Simulation summary

LDA predicts that cubic BaSnO3 (Pm-3m) has a unit-cell parameter a of 4.080 angstrom, a crystallographic density D_x of 7.434 g/cm³, a nearest-neighbor distance averaged over all atoms of 2.209 angstrom and a mean interatomic distance between tin and its 6 nearest neighbouring atoms of 2.040 angstrom. Experimentally, it has a = 4.115 Å (cubic perovskite) and a density of 7.24 g/cm³ (cubic, 298 K).
LDA gives the BePdF6(11-20) surface (R-3) (12.0 Å film) an ionization potential of 9.4 eV.
PBEsol gives the Al2Cu(10-10) surface (P-3m1) (7.4 Å film) a work function of 4.1 eV.
PBEsol gives the α-Fe(1 1 1) surface (9.7 Å film) a density of states within about 0.2 eV of the Fermi energy of 1.134 states/eV per atom and a maximum spin magnetic moment on a single atom of 2.771 μ_B.
SevenNet-0 (machine-learned potential) gives Hf2TiCN2 (P3m1) a bulk modulus of 249 GPa.
PET-MAD-S 1.6 (machine-learned potential) predicts that the (001) surface of FeSi-type OsSi (P213) (4.8 Å film) has a surface energy γ of 2.8 J/m^2.
PBEsol gives the (100) surface of Ni2Si (Pnma) (7.4 Å film) a density of states within about 0.2 eV of the Fermi energy of 0.638 states/eV per atom.
PBE gives a C_N center (site 6 of 6) in GaAl5N6 (Cm) (8.33% C) (remark: doubtful: the moment doesn't fit the electron count, so bands are partly filled on this k-mesh) a total spin moment per cell of 0.881 μ_B and a maximum spin magnetic moment on a single atom of 0.255 μ_B.
HSE06 gives the Sr2HfSnO6(1 0 0) surface (I4/m) (11.5 Å film) a calculated band gap E_g of 4.2 eV.
r2SCAN predicts that NiN2O6 (Pa-3) has a maximum spin magnetic moment on a single atom of 1.687 μ_B.
PBE predicts that a (0 1 0)-oriented surface of brookite (TiO2) (13.9 Å film) has a surface energy γ of 0.8 J/m^2. Experimentally, TiO2 (brookite, Pbca) has a mean surface energy of 1 J/m² (calorimetry).
PBE predicts that the (110) surface of zinc-blende SiGe (F-43m) (5.9 Å film, hydrogen-capped) has a calculated band gap E_g of 1.6 eV. In the lab, Si0.5Ge0.5 (alloy, amorphous) shows an optical gap of 1.45 eV (film, hydrogenated a-Si,Ge:H, about 50 at.% Ge, glow discharge, Tauc plot).
LDA gives the (10-10) surface of wurtzite ZnO (P63mc) (8.5 Å film) a calculated band gap E_g of 1.2 eV. As measured, bulk ZnO (P63mc) has a band gap of 3.25 eV (direct).
HSE06@PBE gives the fluorite CaF2(1 1 0) surface (9.4 Å film) an ionization potential of 8.4 eV. Experimentally, CaF2 (Fm-3m) has an ionisation energy of 11.96 eV (printed as work function, Fermi energy plus half the gap).
rSCAN predicts that the zinc-blende MgSe(1 1 0) surface (8.4 Å film) has a surface energy γ of 0.5 J/m^2.
MACE-MPA-0 (machine-learned potential) gives an Au_Th^× center in ThAu2 (P6/mmm) (36-atom cell, Th-rich) an energy of formation of 3.6 eV.
r2SCAN gives a Ga_Co center (6-fold site) in Co9S8 (Fm-3m) (1 in 18) a unit-cell parameter a of 9.846 angstrom, a ⟨d⟩ from the doped site to its 6 NNs of 2.471 angstrom and a relative variation of the volume per atom of 4.019 %.
PBEsol gives a F_O center (site 1 of 4) in HfSi3O8 (C2) (1 in 16) a unit-cell parameter a of 7.786 angstrom, a unit cell dimension b of 7.087 angstrom, a unit-cell edge length c of 7.903 angstrom, a mean dopant–nearest-neighbour distance of 1.651 angstrom and a relative variation of the volume per atom of 1.539 %.
LDA (VWN) gives the body-centered cubic Mo(1 1 1) surface (6.4 Å film) (remark: doubtful: it includes the strain energy of another functional's geometry) a surface energy γ of 3.6 J/m^2. In the lab, Mo (Im-3m) shows a mean surface energy of 1.96 J/m² (solid at melting point).
MACE-MPA-0+D3(BJ) (machine-learned potential) gives a sheet of Sc2Sb2SeTe5 (Cm) (1 layer) an energy of cleavage of 0.5 J/m^2.
LDA gives a sheet of 1T-SnSe2 (P-3m1) (2 layers) a calculated direct gap E_g,dir of 0.787 eV. Experimentally, bulk SnSe2 (CdI2 type, P-3m1) has a smallest direct gap of 1.97 eV (single crystal, 77 K, allowed direct transitions, optical absorption edge).
r2SCAN predicts that a Li_i^× center in pyrochlore La2Ti2O7 (Fd-3m) (44-atom cell) has a total spin moment per cell of 1 μ_B and a maximum spin magnetic moment on a single atom of 0.382 μ_B.
PET-MAD-S 1.6 (machine-learned potential) predicts that a Ta_Nb center (site 2 of 2) in NbMoN2 (P3m1) (1 in 8) has an energy of substitution of 0.1 eV.
r²SCAN+SOC gives TiTaAl2 (C2/m) a density of states within about 0.4 eV of the Fermi energy of 0.557 states/eV per atom.
LDA predicts that a sheet of alpha-GeS (3 layers) (remark: doubtful) has an electron effective mass m* of 1.66 m_0.
PBE predicts that NaLi5MnCl8 (Immm) has a bulk modulus of 26 GPa.
r2SCAN predicts that a Pb_Ag center (site 5 of 5) in Ag5HgSn2 (Pm) (20% Pb) has a unit-cell parameter a of 6.690 angstrom, a unit cell dimension b of 4.529 angstrom, a unit-cell edge length c of 5.910 angstrom, a ⟨d⟩ from the doped site to its 12 NNs of 3.292 angstrom and a relative variation of the volume per atom of 13.17 %.
SCAN predicts that the SnS(0 1 0) surface (Pnma) (8.0 Å film) has a surface energy γ of 0.5 J/m^2.
PBE gives a Mn_Ni center (next to 12 Ni) in Fe2Ni3 (R-3m) (8.33% Mn) a unit-cell parameter a of 2.517 angstrom, a unit-cell edge length c of 31.08 angstrom, a ⟨d⟩ from the doped site to its 12 NNs of 2.530 angstrom and a relative variation of the volume per atom of 0.891 %.
HSE03 predicts that a sheet of WS2 (P63/mmc) (1 layer) has an electron affinity χ of 3.7 eV. Experiment gives WS2 (R3m) an electron affinity of 3.62 eV (film, 1 layer, inverse photoemission with UPS).
PBE+D3(BJ) predicts that a sheet of HfTe2 (P63mc) (1 layer) has a density of states within about 0.2 eV of the Fermi energy of 0.290 states/eV per atom.
PBE predicts that a Mg_Y center in NaYS2 (R-3m) (1 in 7) has a unit-cell parameter a of 3.953 angstrom, a unit-cell edge length c of 20.01 angstrom, a ⟨d⟩ from the doped site to its 6 NNs of 2.691 angstrom and a relative variation of the volume per atom of -1.517 %.